α-cristobalite SiO2 (P41212) was studied in PBE+D3, where its volume equals 13 A^3/atom. In the lab, it shows a volume of 14.35 Å³/atom (diffraction).

CuAu-ordered Ga2PAs was studied in DFT (PBE), where its volume equals 22 A^3/atom.

Sr2ZrSnO6 (Amm2) was studied in DFT (PBE), where its volume equals 14 A^3/atom.

luzonite-type InGa3As4 was studied in PBEsol+D3, where its volume equals 24 A^3/atom.

MnFe2Pt3Ni6 (Pmm2) ((100)-plane biaxial strain: +3.6%) was studied in DFT (PBEsol), where its volume equals 12 A^3/atom.

CrFe2Si (Fm-3m) was studied in DFT (PBEsol), where its volume equals 11 A^3/atom.

Within DFT (PBEsol), CdMnSeTe (Cm) is found to have a volume of 29 A^3/atom.

Within DFT (LDA), MoPt (P4/mmm) is found to have a volume of 15 A^3/atom.

HfTi5N6 (P-1) ((100)-plane biaxial strain: -2.4%) was studied in MACE-MPA-0 (machine-learned potential), where its volume equals 10 A^3/atom.

Within rev-vdW-DF2, Zn2SSe (Amm2) is found to have a volume of 20 A^3/atom.

Within SevenNet-l3i5 (machine-learned potential), Ni2SbBr (P-6m2) (at a pressure of 10 GPa) is found to have a volume of 16 A^3/atom.

Sc2GaN3 (I4/mmm) (uniaxial [001] strain of -3.6%) was studied in DFT (PBEsol), where its volume equals 11 A^3/atom.